| compound | space group | theory | remark | result | experiment |
|---|---|---|---|---|---|
| HfZr3C2N2 | Cmmm | PET-MAD-S 1.6 (machine-learned potential) | - | arithmetic mean of the Voigt and Reuss shear moduli 158.4 GPa; VRH Young's modulus 378.2 GPa; frequency of the highest optical mode at Γ in the computed cell 604.5 cm-1; enthalpy of mixing ΔH_mix from the Cmmm end members HfZr3N4 and HfZr3C4 -54.22 meV/atom | - |
| Cd2Hg2ZnTe5 | R3m | MACE-MPA-0 (machine-learned potential) | - | arithmetic mean of the Voigt and Reuss shear moduli 13.64 GPa; VRH Young's modulus 36.33 GPa; c11 57.81 GPa; c12 26.78 GPa; c13 22.19 GPa; c33 66.18 GPa | - |
| orthorhombic Al12P10SbAs | Amm2, no. 38 | GFN1-xTB (tight binding) | - | arithmetic mean of the Voigt and Reuss shear moduli 32.60 GPa; VRH Young's modulus 82.27 GPa; frequency of the highest optical mode at Γ in the computed cell 419.7 cm-1; enthalpy of mixing ΔH_mix from the Pmm2 end members Al6P5As and Al6P5Sb 0.007 meV/atom | - |
| InGa2Al3As2P4 | Cm | PET-OMat-S (machine-learned potential) | - | arithmetic mean of the Voigt and Reuss shear moduli 40.85 GPa; VRH Young's modulus 102.6 GPa; frequency of the highest optical mode at Γ in the computed cell 408.8 cm-1; enthalpy of mixing ΔH_mix from the Cm end members InGa2Al3As6 and InGa2Al3P6 2.121 meV/atom | - |
| rhombohedral BiSbSTe2 | R3m, no. 160 | PBE+D3(BJ) | - | arithmetic mean of the Voigt and Reuss shear moduli 24.56 GPa; VRH Young's modulus 61.23 GPa; c11 83.65 GPa; c12 23.72 GPa | - |
| Ga3Sc2AlPN5 | P3 | MACE-MPA-0 (machine-learned potential) | - | arithmetic mean of the Voigt and Reuss shear moduli 48.71 GPa; VRH Young's modulus 126.1 GPa; frequency of the highest optical mode at Γ in the computed cell 558.5 cm-1; enthalpy of mixing ΔH_mix from the P31m end members Ga3Sc2AlN6 and Ga3Sc2AlP6 10.96 meV/atom; Hill-averaged Poisson ratio 0.294; polycrystalline longitudinal elastic wave velocity v_l 6.192 km/s | - |
| hexagonal HfWN2 | P-6m2, no. 187 | MACE-MPA-0 (machine-learned potential) | - | arithmetic mean of the Voigt and Reuss shear moduli 94.32 GPa; VRH Young's modulus 242.9 GPa; c11 317.1 GPa; c12 117.7 GPa; c13 121.0 GPa; c33 364.0 GPa | - |
| LiLa2TaO6 | P21/c | DFT-PBEsol | - | arithmetic mean of the Voigt and Reuss shear moduli 55.61 GPa; VRH Young's modulus 141.6 GPa | - |
| HfTi2NbN4 | C2/m | PET-OMat-S (machine-learned potential) | - | arithmetic mean of the Voigt and Reuss shear moduli 132.1 GPa; VRH Young's modulus 339.5 GPa; Hill-averaged Poisson ratio 0.285; polycrystalline longitudinal elastic wave velocity v_l 7.255 km/s; transverse acoustic velocity v_T in polycrystalline form 3.979 km/s; Debye temperature (elastic) 602.7 K | - |
| Ba4BiSb | I4mm | SevenNet-0 (machine-learned potential) | - | arithmetic mean of the Voigt and Reuss shear moduli 8.66 GPa; VRH Young's modulus 22.70 GPa; c11 23.51 GPa; c12 13.09 GPa; c13 16.69 GPa; c33 54.55 GPa | - |
| Ba2SrCaTi4O12 | I4/mmm | rigid-ion Morse (force field) | - | arithmetic mean of the Voigt and Reuss shear moduli 88.42 GPa; VRH Young's modulus 225.5 GPa; frequency of the highest optical mode at Γ in the computed cell 736.1 cm-1; Hill-averaged Poisson ratio 0.275; polycrystalline longitudinal elastic wave velocity v_l 7.324 km/s; transverse acoustic velocity v_T in polycrystalline form 4.080 km/s | - |
| monoclinic HfTa4C5 | C2/m, no. 12 | PET-MAD-S 1.6 (machine-learned potential) | - | arithmetic mean of the Voigt and Reuss shear moduli 144.5 GPa; VRH Young's modulus 363.1 GPa; Hill-averaged Poisson ratio 0.257; polycrystalline longitudinal elastic wave velocity v_l 5.594 km/s; transverse acoustic velocity v_T in polycrystalline form 3.200 km/s; Debye temperature (elastic) 471.4 K | Ta0.8Hf0.2C (alloy, Fm-3m): Young's modulus = 484 GPa (nanoindentation) |
| orthorhombic Hf4WC5 | Immm, no. 71 | PET-MAD-S 1.6 (machine-learned potential) | - | arithmetic mean of the Voigt and Reuss shear moduli 166.5 GPa; VRH Young's modulus 407.6 GPa; frequency of the highest optical mode at Γ in the computed cell 644.0 cm-1 | - |
| rhombohedral ordered Mg0.5Zn0.5SiO3 | R3, no. 146 | rigid-ion Morse (force field) | - | arithmetic mean of the Voigt and Reuss shear moduli 78.39 GPa; VRH Young's modulus 207.2 GPa; c11 369.3 GPa; c12 160.0 GPa; c13 82.18 GPa; c33 364.0 GPa | - |
| orthorhombic ordered Ta0.5Nb0.5As0.5P0.5 | Imm2, no. 44 | MACE-MPA-0 (machine-learned potential) | - | arithmetic mean of the Voigt and Reuss shear moduli 115.8 GPa; VRH Young's modulus 291.1 GPa | - |
| tetragonal FeCoO2 | P4/mmm, no. 123 | MACE-MPA-0 (machine-learned potential) | not the ground state | arithmetic mean of the Voigt and Reuss shear moduli 67.57 GPa; VRH Young's modulus 179.9 GPa; c11 274.9 GPa; c12 113.1 GPa; c13 148.3 GPa; c33 231.8 GPa | - |
| monoclinic MgSiO3 | C2/m, no. 12 | rigid-ion Morse (force field) | - | arithmetic mean of the Voigt and Reuss shear moduli 81.16 GPa; VRH Young's modulus 205.1 GPa; Hill-averaged Poisson ratio 0.264; polycrystalline longitudinal elastic wave velocity v_l 8.776 km/s; transverse acoustic velocity v_T in polycrystalline form 4.972 km/s; Debye temperature (elastic) 760.1 K | MgSiO3 (Pbca): Poisson's ratio = 0.215 (295 K, Voigt-Reuss-Hill average of measured elastic constants); MgSiO3 (bridgmanite, Pnma): shear modulus = 184.2 GPa; MgSiO3 (enstatite, Pbca): Debye temperature = 731 K (298 K, from elastic constants, from room-temperature elastic moduli); MgSiO3 (perovskite, Pnma): longitudinal speed of sound = 10.94 km/s (298 K, isotropic average), transverse speed of sound = 6.69 km/s (298 K, isotropic average); MgSiO3 (phase not stated): Young's modulus = 90 GPa (ceramic) |
| rhombohedral ordered InAl0.5Ga0.5O3 | R3, no. 146 | DFT (LDA) | - | arithmetic mean of the Voigt and Reuss shear moduli 88.35 GPa; VRH Young's modulus 232.5 GPa; frequency of the highest optical mode at Γ in the computed cell 664.5 cm-1; enthalpy of mixing ΔH_mix from the R32 end members InAlO3 and InGaO3 -1.187 meV/atom; Hill-averaged Poisson ratio 0.316; polycrystalline longitudinal elastic wave velocity v_l 7.049 km/s | - |
| orthorhombic ordered In0.5Al0.5N | Pmn21, no. 31 | CHGNet 0.3.0 (machine-learned potential) | - | arithmetic mean of the Voigt and Reuss shear moduli 51.95 GPa; VRH Young's modulus 139.8 GPa; Hill-averaged Poisson ratio 0.346; Vickers hardness H_V from an empirical formula 7.845 GPa; polycrystalline longitudinal elastic wave velocity v_l 6.389 km/s; transverse acoustic velocity v_T in polycrystalline form 3.103 km/s | - |
| tetragonal Fe4Ni | I4/m, no. 87 | EAM (force field) | - | arithmetic mean of the Voigt and Reuss shear moduli 67.39 GPa; VRH Young's modulus 177.6 GPa; c11 257.1 GPa; c12 90.05 GPa; c13 141.3 GPa; c33 200.6 GPa | - |
| trigonal ZnSiN2 | P3m1, no. 156 | PET-OMat-S (machine-learned potential) | - | arithmetic mean of the Voigt and Reuss shear moduli 89.94 GPa; VRH Young's modulus 227.6 GPa; c11 291.2 GPa; c12 109.7 GPa; c13 75.29 GPa; c33 352.2 GPa | - |
| orthorhombic Ti2Mo2CN | Imm2, no. 44 | SevenNet-0 (machine-learned potential) | - | arithmetic mean of the Voigt and Reuss shear moduli 97.35 GPa; VRH Young's modulus 252.5 GPa; Hill-averaged Poisson ratio 0.297; polycrystalline longitudinal elastic wave velocity v_l 7.014 km/s; transverse acoustic velocity v_T in polycrystalline form 3.771 km/s; Debye temperature (elastic) 537.5 K | - |
| orthorhombic B3PN2 | Cmc21, no. 36 | MACE-MPA-0 (machine-learned potential) | - | arithmetic mean of the Voigt and Reuss shear moduli 107.5 GPa; VRH Young's modulus 273.2 GPa; frequency of the highest optical mode at Γ in the computed cell 665.6 cm-1; enthalpy of mixing ΔH_mix from the P63mc end members BN and BP 546.1 meV/atom; Hill-averaged Poisson ratio 0.271; Vickers hardness H_V from an empirical formula 16.23 GPa | - |
| orthorhombic BaAg2TiSe4 | I222, no. 23 | PET-MAD-S 1.6 (machine-learned potential) | - | arithmetic mean of the Voigt and Reuss shear moduli 12.90 GPa; VRH Young's modulus 34.58 GPa; Hill-averaged Poisson ratio 0.340; polycrystalline longitudinal elastic wave velocity v_l 3.121 km/s; transverse acoustic velocity v_T in polycrystalline form 1.536 km/s; Debye temperature (elastic) 170.7 K | - |
| Cs2MgTiBr6 | P-3m1 | PET-OMat-S (machine-learned potential) | - | arithmetic mean of the Voigt and Reuss shear moduli 4.53 GPa; VRH Young's modulus 12.07 GPa; frequency of the highest optical mode at Γ in the computed cell 265.1 cm-1; Hill-averaged Poisson ratio 0.332; polycrystalline longitudinal elastic wave velocity v_l 2.153 km/s; transverse acoustic velocity v_T in polycrystalline form 1.079 km/s | - |
| monoclinic Bi2InSbTeSe5 | Cm, no. 8 | PET-OMat-S+D3(BJ) (machine-learned potential) | - | arithmetic mean of the Voigt and Reuss shear moduli 16.72 GPa; VRH Young's modulus 43.18 GPa; frequency of the highest optical mode at Γ in the computed cell 185.5 cm-1; enthalpy of mixing ΔH_mix from the Cm end members Bi2InSbTe6 and Bi2InSbSe6 5.115 meV/atom; Hill-averaged Poisson ratio 0.291 | - |
| hexagonal Zr6GaTe2 | P-62m, no. 189 | PET-OMat-S (machine-learned potential) | - | arithmetic mean of the Voigt and Reuss shear moduli 46.65 GPa; VRH Young's modulus 122.3 GPa; c11 171.5 GPa; c12 85.21 GPa; c13 77.34 GPa; c33 150.9 GPa | - |
| hexagonal HfMoN2 | P-6m2, no. 187 | PET-OMat-S (machine-learned potential) | - | arithmetic mean of the Voigt and Reuss shear moduli 181.7 GPa; VRH Young's modulus 453.0 GPa; c11 521.9 GPa; c12 158.1 GPa; c13 176.4 GPa; c33 628.0 GPa | - |
| trigonal PbCdSnTe3 | P3m1, no. 156 | PET-MAD-S 1.6 (machine-learned potential) | - | arithmetic mean of the Voigt and Reuss shear moduli 16.79 GPa; VRH Young's modulus 44.41 GPa; c11 60.85 GPa; c12 32.30 GPa; c13 31.83 GPa; c33 61.89 GPa | - |
| CdHg3Se4 | P-43m | DFT-PBE | doubtful | arithmetic mean of the Voigt and Reuss shear moduli 11.96 GPa; VRH Young's modulus 32.84 GPa; c11 51.21 GPa; c12 39.03 GPa; c44 18.75 GPa; Hill-averaged Poisson ratio 0.373 | - |
| triclinic Te4Se5 | P1, no. 1 | SevenNet-l3i5+D3(BJ) (machine-learned potential) | - | arithmetic mean of the Voigt and Reuss shear moduli 7.29 GPa; VRH Young's modulus 20.02 GPa; frequency of the highest optical mode at Γ in the computed cell 215.0 cm-1; Hill-averaged Poisson ratio 0.374; polycrystalline longitudinal elastic wave velocity v_l 2.478 km/s; transverse acoustic velocity v_T in polycrystalline form 1.113 km/s | - |
| Fe3Co2Ni | P-3m1 | MEAM (force field) | - | arithmetic mean of the Voigt and Reuss shear moduli 64.72 GPa; VRH Young's modulus 175.4 GPa; c11 345.3 GPa; c12 146.9 GPa; c13 108.0 GPa; c33 403.8 GPa | - |